1. titanium niobium vanadium nitride (Ti2NbVN4) [Pmmm, #47], -2% (001) biaxial strain: r2SCAN meta-GGA lattice parameter a 2.941 Å, b lattice parameter 4.184 Å, unit-cell parameter c 6.119 Å, crystallographic density Dx 6.518 g/cm^3, mean nearest-neighbor separation 2.076 Å, min. N–1NN distance 2.066 Å
2. Ta-V-Co compound TaVCo6 [P-6m2, #187], at a pressure of 8 GPa: r2SCAN meta-GGA lattice parameter a 4.991 Å, unit-cell parameter c 4.016 Å, crystallographic density Dx 11.22 g/cm^3, mean nearest-neighbor separation 2.422 Å, min. Co–1NN distance 2.358 Å, distance from cobalt to the furthest atom in its first coordination sphere 2.633 Å
3. SnSi4C5 [Imm2]: GGA-PBE lattice parameter a 3.184 Å, b lattice parameter 16.00 Å, unit-cell parameter c 4.514 Å, crystallographic density Dx 4.204 g/cm^3, mean nearest-neighbor separation 1.915 Å, min. Sn–1NN distance 2.123 Å
4. Co-Pt-Ni compound CoPtNi [P3m1, #156], under uniaxial strain of +1.5% in the [11-20] direction: GGA-PBEsol lattice parameter a 2.617 Å, unit-cell parameter c 6.190 Å, crystallographic density Dx 14.01 g/cm^3, mean nearest-neighbor separation 2.480 Å, min. Ni–1NN distance 2.412 Å, distance from nickel to the furthest atom in its first coordination sphere 2.657 Å
5. Cs2NaAuCl6 [I4/mmm], -1.2% biaxial strain in the (110) plane: GGA-PBE lattice parameter a 7.374 Å, unit-cell parameter c 11.77 Å, crystallographic density Dx 3.624 g/cm^3, mean nearest-neighbor separation 2.690 Å, min. Cl–1NN distance 2.334 Å, distance from chlorine to the furthest atom in its first coordination sphere 2.603 Å
6. A15 Nb3Pt [Pm-3n]: r2SCAN meta-GGA lattice parameter a 5.168 Å, crystallographic density Dx 11.40 g/cm^3, mean nearest-neighbor separation 2.660 Å, min. Pt–1NN distance 2.889 Å, distance from platinum to the furthest atom in its first coordination sphere 2.889 Å [experiment: a = 5.155 Å, density 11.5 g/cm³]
7. WPt [P4/mmm]: GGA-PBE lattice parameter a 2.738 Å, unit-cell parameter c 4.154 Å, crystallographic density Dx 20.21 g/cm^3, mean nearest-neighbor separation 2.738 Å, min. Pt–1NN distance 2.738 Å, distance from platinum to the furthest atom in its first coordination sphere 2.839 Å
8. tungsten molybdenum telluride (WMoTe4), two-dimensional crystal: GGA-PBEsol lattice parameter a 3.494 Å, b lattice parameter 6.053 Å, mean nearest-neighbor separation 2.708 Å, vertical distance between the top and bottom atoms 3.618 Å